Simulation summary

B3 beryllium selenide, As substituting for Se, 1 in every 27 substituted
functional: optB86b-vdW
computed widest band gap in the vicinity of the Fermi level: 2.333 eV
computed occupied-unoccupied gap: 0.000 eV
measured: undoped BeSe (F-43m): band gap = 4.2 eV

In2BAs3 (space group Imm2), (100) surface, 3.9 Å film
functional: RPBE
remark: doubtful: it includes the strain energy of another functional's geometry
E_surf: 0.2 J m⁻²

InS (indium monosulfide) (space group P-6m2), freestanding sheet, number of layers: 4
functional: LDA
ionisation energy: 6.1 eV

CuHg₃S₄ (space group Pmm2), Ga substituting for Hg (site 2 of 2), 16.7% Ga doping
functional: PBEsol
remark: doubtful: the average over energy may be far from the value at the Fermi level itself, and can even change the other way
density of states N(E) averaged over approximately EF ± 0.4 eV: 0.244 states/eV per atom

Rb₂PdC₂(11-20) surface (space group P-3m1), 8.0 Å thick
functional: PBEsol
E_surf: 0.4 J m⁻²

L12 Ni3Fe (space group Pm-3m)
functional: PW91
magnetic moment: 1.2 μB/atom
measured: saturation moment per atom = 1.183 μB (magnetic induction)

Cd3SeTe2 (space group Imm2), (010) surface, 6.7 Å film
functional: HSE06@PBE
computed VBM–CBM gap: 2.2 eV

orthorhombic tridymite (silicon dioxide) (space group C222₁), (110)-oriented surface, 13.1 Å thick
functional: PBEsol+D3(BJ)
remark: doubtful: it includes the strain energy of another functional's geometry
E_surf: 1.8 J m⁻²
measured: SiO2 (amorphous): mean surface energy = 0.259 J/m² (296 K, surface enthalpy, dried precipitated silica gel, heat of solution calorimetry)